DFT results

## C5H10N2NiO8 in P-1, at 2 GPa
DFT (LDA) results
volume: 8 Å³/atom
expt.: C5H10N2NiO8 (P-1) at ambient pressure: volume = 9.37 Å³/atom (200 K, diffraction)

## Ru2LaSi in Cmcm, at 16 GPa
optPBE-vdW results
volume: 18 Å³/atom